First-principles data

compound; space group; functional; result; measured
NiIrGe2; Pmn21; r2SCAN meta-GGA; K_0 170 GPa; -
CaYAgTe₂Se; Cmcm, no. 63; r2SCAN+rVV10; "elastic stiffness constant C44 15.2 GPa; elastic stiffness constant C55 21.2 GPa; elastic stiffness constant C66 33.0 GPa"; -
MgCd₇Te₈; F4̄3m, no. 216; GW (G0W0@r2SCAN); "renormalisation factor Z at the valence-band maximum 0.78; quasiparticle renormalization factor Z at the CBM 0.80; calculated SOC-corrected band gap 1.73 eV"; -
Ba₃Cu₂Al₂F₁₆; P2₁, no. 4; r2SCAN+U; net magnetization 0.00 μB per atom; -
Rb₃CuO₃; P1̄, no. 2; r2SCAN meta-GGA; mean atomic volume 19.3 Å³ per atom; -
La2Rh3PdSb4; P-4m2; r2SCAN meta-GGA; "CIELAB lightness L* 71; CIELAB red-green coordinate a* -4; b* value 7; colour coordinate C* (CIELAB) 8"; -
BiMoF6; R-3; r2SCAN+U; K_0 16 GPa; -
SrAg3Sb2; C2/m; r2SCAN+rVV10; "mean atoms-in-molecules (AIM) charge on Sr 1.43 e; mean atoms-in-molecules (AIM) charge on Ag -0.08 e; mean atoms-in-molecules (AIM) charge on Sb -0.59 e"; -
MnNi2Pd6; C2/m; r2SCAN meta-GGA; "worst-axis resistivity scaling figure of merit ρ_0 × λ 16.5 ×10⁻¹⁶ Ω m²; current spin polarization 55 %"; -
B₄TeO₈; C2/c, no. 15; r2SCAN shifted to the HSE06 gap; "RI (long-wavelength limit) 1.91; high-frequency dielectric constant 3.64; 589 nm refractive index 1.94; optical anisotropy Δn in the long-wavelength limit 0.132; birefringence (λ = 589 nm) 0.145; Abbe value 42"; -
Nb2Cr3Si; R-3m; r2SCAN meta-GGA; K_0 238 GPa; -
K₄YPu₃O₁₂; I4/mmm, no. 139; HSE06 hybrid DFT; calculated energy band gap 2.06 eV; -
HfTaNb₃; Cmcm, no. 63; r2SCAN meta-GGA; "optical absorption per unit volume of a small spherical particle in water between 400 and 700 nm 17 μm²/μm³; optical absorption per unit volume of a small spherical particle in water between 700 and 1350 nm 3.2 μm²/μm³"; -
Cs₂TcBrCl₅; I4mm, no. 107; r2SCAN+rVV10; energy separation to the next valence band of the same spin 0.00 eV; -
YbPtAs; P6₃/mmc, no. 194; r2SCAN meta-GGA; crystal density 12 g/cc; -
C₁₂H₁₀Cl₂NNaO₅; P1̄, no. 2; r2SCAN+rVV10; "band-gap shift per unit pressure -91.4 meV/GPa; calculated V(dE_g/dV) 1.42 eV; calculated direct band gap deformation potential ∂E_g,dir/∂ln V 0.99 eV; K 15.6 GPa"; -
Bi₂AsSe; P2/c, no. 13; HSE06 hybrid DFT; calculated SOC-corrected band gap 0.00 eV; -
Ba8P3NCl4; R-3m; r2SCAN+rVV10 shifted to the HSE06 gap; "calculated absorption onset relative to the band gap 0.04 eV; direct absorption onset at α = 10 μm⁻¹ 2.53 eV; direct absorption coefficient at 589 nm 5.2 per μm; ideal PCE at 0.5 μm absorber thickness (direct transitions only) 26.5 %"; -
Ba₂Sr₃Sb₄; P2₁/c, no. 14; r2SCAN+rVV10; "mean atoms-in-molecules (AIM) charge on Ba 1.27 e; mean atoms-in-molecules (AIM) charge on Sr 1.37 e; mean atoms-in-molecules (AIM) charge on Sb -1.66 e"; -
ZnNiScO₄; C2/c, no. 15; r2SCAN+U; "2p orbital population per O atom (occupied states) 5.1; barycentre of the filled part of the O 2p band referenced to the valence band edge E_v -2.93 eV"; -
Sc₃Hf; Imm2, no. 44; r2SCAN meta-GGA; "magnetization 0.16 T; spin polarization ratio at the Fermi level -8 %"; -
Y₄Ge₇; C222₁, no. 20; r2SCAN meta-GGA; "G 44.8 GPa; elastic modulus (E) 113 GPa; transverse contraction ratio 0.26; crystal density 6.11 g/cc; K 78.6 GPa; universal anisotropy index (5G_V/G_R + K_V/K_R − 6) 0.05"; -
SrScSi₄N₇; P6₃mc, no. 186; r2SCAN meta-GGA; "Pugh's ratio B/G 1.49; speed of sound (longitudinal) 9.73 km s⁻¹; shear wave velocity 5.79 km s⁻¹; mean sound speed 6.41 km s⁻¹; Debye temperature 855 K; glass limit of κ_lat 2.4 W/m·K"; -
Mn2NiIr; I-4m2; r2SCAN meta-GGA; "Ni-site V_zz -3.08 ×10²¹ V/m²; electric field gradient asymmetry η at the nickel nucleus 0.49; magnitude of e²qQ/h at the Ni site 12.1 MHz; highest nuclear quadrupole resonance frequency of nickel 6.28 MHz"; -
V₂Se₃; C2/c, no. 15; r2SCAN meta-GGA; "magnetization 0.47 T; spin polarization ratio at the Fermi level 100 %"; -
Y2CoGa8; P4/mmm; r2SCAN meta-GGA; worst-axis resistivity scaling figure of merit ρ_0 × λ 30.3 ×10⁻¹⁶ Ω m²; -
Cs₃Na₂CuF₉; P3̄m1, no. 164; r2SCAN meta-GGA; enthalpy of formation -2.49 eV atom⁻¹; -
Pd₂In₂Al; P3̄m1, no. 164; r2SCAN meta-GGA; "imaginary part of the dielectric constant due to interband transitions at 0.5 eV 17; imaginary part of the dielectric constant due to interband transitions at 0.75 eV 16; imaginary part of the dielectric constant due to interband transitions at 1 eV 11; imaginary part of the dielectric constant due to interband transitions at 1.25 eV 13; imaginary part of the dielectric constant due to interband transitions at 1.5 eV 17; imaginary part of the dielectric constant due to interband transitions at 2 eV 17"; -
AgHfTeO6; C2/c; r2SCAN meta-GGA; "E_hull 80 meV per atom; E_coh 4.84 eV atom⁻¹; crystal density 7.09 g/cc; E_form (SOC) -1.662 eV atom⁻¹"; -
Sr₃Fe₂O₄Cl₂; I4/mmm, no. 139; r2SCAN+U; largest sphere-integrated spin magnetic moment 3.40 μB; ordered moment 2.82 μB (for Fe)
SrMgGa₃; Cmcm, no. 63; r2SCAN meta-GGA; "R(450 nm) 50 %; R(550 nm) 47 %; R(633 nm) 50 %; R(650 nm) 51 %"; -
PdPtCuZn; F4̄3m, no. 216; r2SCAN meta-GGA; "NN Pd–Cu separation 2.60 angstrom; NN Pd–Zn separation 2.60 angstrom; NN Pt–Cu separation 2.60 angstrom"; -